Simulation summary

* CuAuBr4 (space group P1): r²SCAN+D4 volume 28.3 Å³/atom
* Pd5Cl14 (space group P-1): r²SCAN+rVV10 density 3.86 g/cm³, energy above competing phases 14 meV/atom, cohesive energy 2.79 eV/atom
* Hg2B2O5 (space group P-1): r2SCAN shear modulus 12 GPa, Young's modulus 33 GPa
* TaVO4 (space group P21/c): r²SCAN+rVV10 largest atomic moment 1.51 μB, magnetisation 0.00 T, lead of parallel spins over the best other order -5 meV per magnetic atom
* Sr(N3)2 (space group Fddd): HSE06 calculated least direct gap 5.05 eV
* Li8PbO6 (space group R-3): PBE volume 9.5 Å³/atom [measured: volume 9.24 Å³/atom (diffraction)]
* UNi4P2 (space group P42/mnm): r2SCAN formation energy -0.73 eV/atom
* PbO2 (space group P-62c): PBE formation energy -0.65 eV/atom [measured: PbO2 (P42/mnm): formation enthalpy -274.47 kJ/mol (298 K)]
* Ga2HfF6 (space group R-3): r²SCAN+rVV10 density 4.82 g/cm³, energy above competing phases 170 meV/atom, cohesive energy 4.99 eV/atom
* Fe2NiPt (space group P4/mmm): PBE largest atomic moment 2.83 μB, magnetisation 1.51 T, size of the spin polarisation at Fermi level 45 %, lead of parallel spins over the best other order 60 meV per magnetic atom [measured: Fe2NiPt (L1_0, P4/mmm): saturation magnetisation 1.66 T (film on MgO, nominal 25 at.% Ni, SQUID magnetometry)]
* Na2CaCu3O6 (space group P-1): r2SCAN largest atomic moment 0.58 μB, magnetisation 0.00 T, lead of parallel spins over the best other order -3 meV per magnetic atom
* MgPuO2(OH)4·2H2O (space group C2/m): r²SCAN+rVV10 formation energy -1.67 eV/atom
* Ni2Te (space group R-3m): LDA volume 16.6 Å³/atom
* ScMoBr6 (space group Pmma): r²SCAN+U density 3.86 g/cm³, energy above competing phases 28 meV/atom
* PbMgF6 (space group R-3): r²SCAN+rVV10 shear modulus 28 GPa, Young's modulus 66 GPa
* K2Lu2GeSe5 (space group R3m): HSE06 calculated band gap 2.28 eV
* MoS2Br3 (space group P-1): r²SCAN+U+rVV10 magnetic moment 0.00 μB/atom
* Cs2TlCl5 (space group P4/mmm): r2SCAN density 3.63 g/cm³, energy above competing phases 14 meV/atom, cohesive energy 2.90 eV/atom
* LiMg2InS4 (space group Pmn21): r²SCAN+rVV10 magnetic moment 0.00 μB/atom
* CsTcO(OH)F2 (space group Pbcm): r2SCAN magnetic moment 0.00 μB/atom
* Y2Ni2Sn (space group P4/mbm): r²SCAN, harmonic lowest optical phonon at Γ (negative if imaginary) by r2SCAN 71 cm⁻¹, highest phonon at Γ without the LO shift by r2SCAN 196 cm⁻¹, lowest phonon among the waves that double the cell (negative if imaginary) by r2SCAN 51 cm⁻¹, most imaginary phonon (negative, or 0 if there is none) by r2SCAN 0 cm⁻¹, top of the phonon spectrum by r2SCAN 196 cm⁻¹, mean phonon frequency by r2SCAN 124 cm⁻¹
* Cs2RbInBr6 (space group Fm-3m): HSE06 calculated band gap 3.92 eV
* Tl3Fe3O3(BO3)2 (space group P321): r2SCAN formation energy -1.64 eV/atom
* ordered Rb0.5K0.5VF3 (space group P63/mmc): r²SCAN+U volume 15.1 Å³/atom